Calculated properties

r²SCAN predicts that Fe1 Ga5 Hf1 [P4/mmm, tetragonal] has an a-axis length of 4.074 Å, a c-axis lattice parameter of 6.624 Å, a mass per unit volume of 8.803 g/cm³, an avg. NN distance r<sub>NN</sub> of 2.541 Å, a shortest Ga–neighbor distance in the first coordination shell of 2.406 Å and a maximum distance from Ga to its first-shell neighbors of 2.881 Å.

HSE06+D3 predicts that CH<sub>4</sub> [I-43m, cubic] (at 1.5 GPa) (remark: doubtful: two programs disagree under rVV10) has an a-axis length of 4.241 Å and a volume change of -18.83 %.

GGA-PBEsol gives Ag1 Au1 Ba1 Ge1 Sn1 [C2, monoclinic] an a-axis length of 6.614 Å, a cell parameter along the b axis of 10.93 Å, a c-axis lattice parameter of 4.673 Å, a mass per unit volume of 8.785 g/cm³, an avg. NN distance r<sub>NN</sub> of 2.836 Å and an angle between the a and c axes of the conventional cell of 134.8 °.

r2SCAN+rVV10 predicts that Ge3 Se1 Sn1 Te3 [Pm, monoclinic] (-1.5% biaxial strain in the (001) plane) has an a-axis length of 4.663 Å, a cell parameter along the b axis of 4.049 Å, a c-axis lattice parameter of 11.70 Å, a mass per unit volume of 6.003 g/cm³, an avg. NN distance r<sub>NN</sub> of 2.694 Å and a shortest Ge–neighbor distance in the first coordination shell of 2.518 Å.

r²SCAN predicts that Al3 As2 P1 [Imm2, orthorhombic] has an a-axis length of 3.967 Å, a cell parameter along the b axis of 11.89 Å, a c-axis lattice parameter of 5.604 Å, a mass per unit volume of 3.288 g/cm³ and an avg. NN distance r<sub>NN</sub> of 2.401 Å.

r2SCAN+D3(BJ) gives NbO2 [Cm] an a-axis length of 5.173 Å, a cell parameter along the b axis of 2.931 Å, a c-axis lattice parameter of 5.149 Å, a mass per unit volume of 5.635 g/cm³, an avg. NN distance r<sub>NN</sub> of 2.012 Å and a mean separation ⟨d⟩ between oxygen and its 4 closest neighbors of 2.138 Å. Experiment gives NbO2 (I41/a) a density of 5.9 g/cm³ (X-ray).

r2SCAN+D3(BJ) gives Cu1 O3 Si1 [Pmma, orthorhombic] (+1.5% uniaxial strain along [010]) (remark: not the ground state) an a-axis length of 8.621 Å, a cell parameter along the b axis of 2.871 Å, a c-axis lattice parameter of 4.574 Å, a mass per unit volume of 4.096 g/cm³, an avg. NN distance r<sub>NN</sub> of 1.686 Å and a shortest Si–neighbor distance in the first coordination shell of 1.615 Å. As measured, Cu1 O3 Si1 (orthorhombic, CuGeO3 type, Pmma) has a = 8.774, b = 2.833, c = 4.636 Å (powder, standard setting, X-ray diffraction, on the paper's own axes).

r2SCAN+D3(BJ) gives 4H-SnS<sub>2</sub> (+1.5% biaxial strain in the (0001) plane) an a-axis length of 3.713 Å, a c-axis lattice parameter of 11.76 Å, a mass per unit volume of 4.322 g/cm³, an avg. NN distance r<sub>NN</sub> of 2.584 Å, a shortest S–neighbor distance in the first coordination shell of 2.584 Å and a maximum distance from S to its first-shell neighbors of 2.584 Å. When unstrained SnS2 (C27 polytype, P63mc) is measured, a = 3.649 Å. When unstrained SnS2 (hexagonal, P-3m1) is measured, the density is 4.5 g/cm³.

r²SCAN gives B2 Ga1 P3 [P3m1, trigonal] (at 4 GPa) an a-axis length of 3.375 Å, a c-axis lattice parameter of 8.454 Å, a mass per unit volume of 3.670 g/cm³, an avg. NN distance r<sub>NN</sub> of 2.006 Å, a shortest P–neighbor distance in the first coordination shell of 1.944 Å and a maximum distance from P to its first-shell neighbors of 2.043 Å.

r²SCAN predicts that Ta3CN2 [Amm2] has an a-axis length of 2.923 Å, a cell parameter along the b axis of 9.184 Å, a c-axis lattice parameter of 5.194 Å, a mass per unit volume of 13.88 g/cm³ and an avg. NN distance r<sub>NN</sub> of 2.091 Å.

r²SCAN gives Ti3Au [P4/mmm] (-1% biaxial strain in the (001) plane) an a-axis length of 2.932 Å, a c-axis lattice parameter of 7.880 Å, a mass per unit volume of 8.351 g/cm³, an avg. NN distance r<sub>NN</sub> of 2.859 Å, a shortest Au–neighbor distance in the first coordination shell of 2.858 Å and a maximum distance from Au to its first-shell neighbors of 2.932 Å.

HSE predicts that AuIrS2 [R-3m] has an a-axis length of 3.591 Å, a c-axis lattice parameter of 20.67 Å, a mass per unit volume of 9.784 g/cm³ and an avg. NN distance r<sub>NN</sub> of 2.319 Å.

r²SCAN predicts that As1 Cu1 O4 Pb1 [P-1, triclinic] (+0.75% biaxial strain in the (001) plane) (remark: doubtful: a label or description may not fit the structure that was computed) has an a-axis length of 4.899 Å, a cell parameter along the b axis of 5.882 Å, a c-axis lattice parameter of 7.958 Å, a mass per unit volume of 6.287 g/cm³, a shortest As–neighbor distance in the first coordination shell of 1.683 Å and an out-of-plane strain normal to (001) of -0.434 %.

r²SCAN predicts that Al3 P2 Sb1 [P3m1, trigonal] has an a-axis length of 4.029 Å, a c-axis lattice parameter of 9.924 Å, a mass per unit volume of 3.151 g/cm³, an avg. NN distance r<sub>NN</sub> of 2.415 Å, a shortest Sb–neighbor distance in the first coordination shell of 2.568 Å and a maximum distance from Sb to its first-shell neighbors of 2.655 Å.

r²SCAN predicts that PdPt5Ag2 [Immm] (+0.8% uniaxial strain along [001]) has an a-axis length of 5.519 Å, a cell parameter along the b axis of 5.536 Å, a c-axis lattice parameter of 8.177 Å, a mass per unit volume of 17.25 g/cm³, an avg. NN distance r<sub>NN</sub> of 2.759 Å and a shortest Ag–neighbor distance in the first coordination shell of 2.759 Å.

r²SCAN predicts that SnGe3 [P-4m2] has an a-axis length of 4.169 Å, a c-axis lattice parameter of 5.929 Å, a mass per unit volume of 5.423 g/cm³, an avg. NN distance r<sub>NN</sub> of 2.529 Å, a shortest Sn–neighbor distance in the first coordination shell of 2.619 Å and a maximum distance from Sn to its first-shell neighbors of 2.619 Å.

r2SCAN+D3(BJ) gives Pt4S2Se5Te [P3m1] an a-axis length of 3.723 Å, a c-axis lattice parameter of 20.78 Å, a mass per unit volume of 9.099 g/cm³, an avg. NN distance r<sub>NN</sub> of 2.499 Å, a shortest S–neighbor distance in the first coordination shell of 2.442 Å and a maximum distance from S to its first-shell neighbors of 2.443 Å.

HSE gives Mg3 S5 Se2 Zn4 [R3m, rhombohedral] an a-axis length of 3.955 Å, a c-axis lattice parameter of 68.37 Å, a mass per unit volume of 3.511 g/cm³, an avg. NN distance r<sub>NN</sub> of 2.400 Å, a shortest Mg–neighbor distance in the first coordination shell of 2.430 Å and a maximum distance from Mg to its first-shell neighbors of 2.569 Å.

r²SCAN predicts that Cu1 La2 Li1 O2 S2 [P-4m2, tetragonal] has an a-axis length of 3.999 Å, a c-axis lattice parameter of 8.561 Å, a mass per unit volume of 5.392 g/cm³, an avg. NN distance r<sub>NN</sub> of 2.385 Å, a shortest O–neighbor distance in the first coordination shell of 2.362 Å and a maximum distance from O to its first-shell neighbors of 2.362 Å.

r²SCAN predicts that Ag2 Au3 Ba1 [P6/mmm, hexagonal] (remark: doubtful) has an a-axis length of 5.809 Å, a c-axis lattice parameter of 4.570 Å and a ⟨d⟩ from the Au site to its 8 NNs of 2.869 Å.

r²SCAN predicts that Be2 S3 Te1 Zn2 [Amm2, orthorhombic] (at 4 GPa) has an a-axis length of 3.708 Å, a cell parameter along the b axis of 7.350 Å, a c-axis lattice parameter of 10.60 Å, a mass per unit volume of 4.282 g/cm³, an avg. NN distance r<sub>NN</sub> of 2.197 Å and a ⟨d⟩ from the Be site to its 4 NNs of 2.199 Å.

HSE predicts that Cd5 S4 Se1 [Cm, monoclinic] (+4.5% uniaxial strain along [010]) has an a-axis length of 13.87 Å, a cell parameter along the b axis of 4.387 Å, a c-axis lattice parameter of 10.18 Å, a mass per unit volume of 4.833 g/cm³, an avg. NN distance r<sub>NN</sub> of 2.563 Å and a shortest S–neighbor distance in the first coordination shell of 2.550 Å.

HSE gives Ca4N2ClI [P-6m2] (at 2 GPa) an a-axis length of 3.689 Å, a c-axis lattice parameter of 13.74 Å, a mass per unit volume of 3.595 g/cm³, an avg. NN distance r<sub>NN</sub> of 2.606 Å, a shortest Ca–neighbor distance in the first coordination shell of 2.444 Å and a maximum distance from Ca to its first-shell neighbors of 2.445 Å.

r²SCAN gives rhombohedral BaTiO3 [R3m] an a-axis length of 5.680 Å, a c-axis lattice parameter of 6.993 Å, a mass per unit volume of 5.947 g/cm³, an avg. NN distance r<sub>NN</sub> of 2.052 Å, a shortest O–neighbor distance in the first coordination shell of 1.871 Å and a maximum distance from O to its first-shell neighbors of 2.164 Å. When it is measured, a = 5.657, c = 6.957 Å (diffraction). When BaTiO3 (P4mm) is measured, the density is 6.017 g/cm³ (theoretical (fully dense) density).